DFT results

We ran r2SCAN meta-GGA on LaHfNO2 (Pmma) (P = 2.5 GPa) and found that its volume is 13.8 Å³/atom.
We ran DFT (PBEsol) on La3Al15Zr5O37 (Cc) (remark: doubtful: the cell isn't fully relaxed) and found that its volume is 11.0 Å³/atom.
When MnFe8Pd2Ni (Pmm2) is calculated with DFT (PBEsol) (remark: doubtful), the volume is 11.6 Å³/atom.
When VPtGa (Cmcm) is calculated with MACE-MPA-0 (machine-learned potential), the volume is 14.6 Å³/atom.
We ran DFT (PBEsol) on Ir5CuAl4 (P4/mmm) (-0.5% biaxial strain in the (001) plane) and found that its volume is 13.2 Å³/atom.
We ran r2SCAN meta-GGA on In2SnSTe2 (P3m1) and found that its volume is 28.8 Å³/atom.
When Mg2Zn3S2O3 (P1) is calculated with DFT (PBEsol), the volume is 14.7 Å³/atom.
We ran HSE06 hybrid DFT on HfIr3 (Pm-3m) (at 2 GPa) and found that its volume is 15.1 Å³/atom. In experiments on HfIr3 (Pm-3m) at ambient pressure, the volume is 15.13 Å³/atom (diffraction).
When chalcopyrite magnesium silicon nitride (I-42d) ((001) in-plane biaxial strain of +2.4%) is calculated with PET-OMAD-S (machine-learned potential), the volume is 10.7 Å³/atom.
When NaC9H7O7 (P-1) (under uniaxial strain of -1.5% in the [001] direction) is calculated with DFT (PBEsol), the volume is 10.1 Å³/atom. In experiments on unstrained NaC9H7O7 (P-1), the volume is 10.08 Å³/atom (296 K, diffraction).
When SrIrIn2 (Cmcm) is calculated with r2SCAN meta-GGA, the volume is 24.3 Å³/atom.
We ran DFT (PBEsol) on CrCu3 (Pmmn) ((001) in-plane biaxial strain of +1%) and found that its volume is 12.2 Å³/atom.
We ran r2SCAN meta-GGA on Ba2IrZnO6 (Fm-3m) and found that its volume is 13.3 Å³/atom.
When Sr2Ni2SnSi3 (Cm) is calculated with r2SCAN meta-GGA, the volume is 19.7 Å³/atom.
When Zr3Pd2PtIn3 (P-62m) is calculated with MACE-MPA-0 (machine-learned potential), the volume is 19.9 Å³/atom.
We ran DFT (PBEsol) on Sc4AgNi2Li (R-3m) and found that its volume is 17.0 Å³/atom.
When cupric molybdate-III is calculated with r2SCAN meta-GGA (remark: not the ground state), the volume is 11.1 Å³/atom. In experiments on it, the volume is 11.13 Å³/atom (diffraction).
When white tin (elemental tin) (under uniaxial strain of +2.4% in the [001] direction) is calculated with DFT (PBEsol), the volume is 27.2 Å³/atom. In experiments on unstrained Sn (I41/amd), the volume is 27.06 Å³/atom (298 K, diffraction).
When LaPdSi2 (Cmcm) ((001) in-plane biaxial strain of +2.25%) is calculated with r2SCAN meta-GGA, the volume is 20.2 Å³/atom.
When V3Cr2Al (P4/mmm) is calculated with r2SCAN+rVV10, the volume is 12.8 Å³/atom.
When Ag3GeS4 (Pmn21) (under uniaxial strain of +2% in the [001] direction) is calculated with PET-MAD-S 1.6 (machine-learned potential), the volume is 22.5 Å³/atom.
When zinc monosulfide (P42/mnm) is calculated with DFT (PBEsol), the volume is 20.2 Å³/atom. In experiments on ZnS (8-layer polytype, P63mc), the volume is 19.71 Å³/atom (diffraction).
We ran DFT (PBEsol) on In3Ga2AsSb4 (R3m) ((0001) in-plane biaxial strain of -0.5%) and found that its volume is 30.7 Å³/atom.
When Sr2Ca2SiGe (Imma) ((001) in-plane biaxial strain of -3%) is calculated with CHGNet 0.3.0+D3(BJ) (machine-learned potential) (remark: doubtful: it relaxed to a cell whose proportions differ from the given one's by over 8%), the volume is 29.4 Å³/atom.
When NaAl2TaO6 (R-3) is calculated with BEEF-vdW, the volume is 11.3 Å³/atom.
When Au2PdIn (I4/mmm) is calculated with SevenNet-l3i5 (machine-learned potential), the volume is 18.2 Å³/atom.
When LiNbO3-type zinc tin trioxide (R3c) is calculated with r2SCAN meta-GGA, the volume is 11.3 Å³/atom.
We ran HSE06 hybrid DFT on MgHgS2 (Cm) (-2% biaxial strain in the (001) plane) and found that its volume is 23.9 Å³/atom.
We ran r2SCAN meta-GGA on Y6WSe12 (R-3) and found that its volume is 26.6 Å³/atom.
We ran EAM (force field) on CoPd4Ni2Cu (P4mm) ((001) in-plane biaxial strain of -1%) and found that its volume is 13.2 Å³/atom.
When B2 indium(II) telluride (P = 6 GPa) is calculated with HSE06 hybrid DFT, the volume is 25.1 Å³/atom. In experiments on InTe (Fm-3m) at ambient pressure, the volume is 29.22 Å³/atom (diffraction).
We ran MS2 on ordered PbS0.2Te0.8 (R-3m) and found that its volume is 32.0 Å³/atom.